Simulation summary

| crystal | symmetry | case | method | remark | result | observed |
|---|---|---|---|---|---|---|
| monoclinic MgSiSb2 | Cm, #8 | - | HSE06 | doubtful: it includes the strain energy of another functional's geometry | formation energy from the elements -0.07 eV/atom | - |
| monoclinic Ru5Ge | P2/m, #10 | - | HSE06 | - | formation energy from the elements 0.05 eV/atom | - |
| monoclinic AgSbO2 | C2/c, #15 | - | r2SCAN | - | average electron effective mass 0.68 mₑ | - |
| triclinic BeCdGeS3O | P1, #1 | +1% isotropic strain within the (010) plane | HLE17 | - | calculated bandgap energy 2.41 eV | - |
| orthorhombic Al3GaP2As2 | Amm2, #38 | -1.6% axial strain in the [100] direction | HSE06 | - | calculated minimum direct band gap 2.087 eV | - |
| rhombohedral Cd2Zn3S4Te | R3m, #160 | - | PET-OMAD-S (machine-learned potential) | without LO-TO splitting | highest Γ-point phonon frequency 331 1/cm | - |
| thortveitite-type indium germanate | C2/m, #12 | - | PBEsol | - | atomic volume 13.0 Å^3/atom | volume = 12.73 Å³/atom (300 K, diffraction) |
| KIrTe2 | P-3m1 | - | optB88-vdW | - | C13 30.04 GPa; C33 64.70 GPa; C44 27.42 GPa; VRH Poisson's ratio 0.262; vL (polycrystal) 3.551 km/s; aggregate shear-wave velocity VS 2.016 km/s | - |